Calculated properties

AM05 run on K3Mo10O30 (C2/m) finished: net magnetic moment μ = 0.0 μB/atom
r²SCANh run on K2Hg(CN)4 (#227) finished: E_f = 0.0 eV atom⁻¹ [experiment: formation enthalpy = -32.2 kJ/mol, or -0.0303 eV/atom]
AM05 run on B2 NiAl (#221) finished: isotropic shear modulus = 82.2 GPa, E_iso = 213 GPa, isotropic Poisson ratio ν = 0.297, C11 = 230 GPa, C12 = 148 GPa, C13 = 148 GPa [experiment: shear modulus = 71.5 GPa (B2, 298 K), Young's modulus = 188 GPa, Poisson's ratio = 0.31 (single crystal, aggregate average of measured single-crystal constants), C11 = 212 GPa (B2, single crystal, 298 K), C12 = 143 GPa (B2, single crystal, 298 K)]
HSE06 with spin-orbit coupling run on Li2Mo2O5(SeO3)2 (#31), at the r2SCAN geometry finished: computed band-gap energy = 3.7 eV
DFT-PBEsol run on Cs3Cu2I5 (Pnma) finished: E_f = -1.0 eV atom⁻¹
r²SCAN0 run on Tl2TeI6 (#14) finished: lattice parameter a = 7.865 Å, b = 8.555 Å, lattice parameter c = 13.707 Å, beta = 124.35 degrees [experiment: a = 7.765, b = 8.174, c = 13.756 Å (X-ray powder diffraction, on the paper's own axes)]
PBE+D3 run on cubic Sc2O3 (Ia-3) finished: electronic contribution to the dielectric constant = 4.60 [experiment: electronic permittivity = 4 (square of refractive index)]
r²SCAN+rVV10 run on HoRh2 (#227) finished: lattice parameter a = 7.431 Å [experiment: a = 7.426 Å (C15 Cu2Mg type)]
r²SCAN+U with independent particles and HSE06's gap run on orthorhombic YFeO3 (Pnma), on the r2SCAN+U structure finished: electronic contribution to the dielectric constant = 4.72
DFT-PBEsol run on Ta4AlC3 (#194) (remark: without LO-TO splitting) finished: maximum zone-center phonon frequency (no LO-TO splitting) = 726 cm-1 [experiment: highest zone-centre phonon = 685 cm⁻¹ (α, highest Raman-active mode, E1g, Raman spectroscopy)]
r²SCAN+rVV10 run on Rh2VSn (#139) finished: V spin magnetic moment m_s = 1.75 Bohr magnetons
r²SCANh run on NaSi3BO8 (#2) finished: isotropic shear modulus = 51.5 GPa, E_iso = 126 GPa, isotropic Poisson ratio ν = 0.228, C11 = 233 GPa, C12 = 13.4 GPa, C13 = 51.4 GPa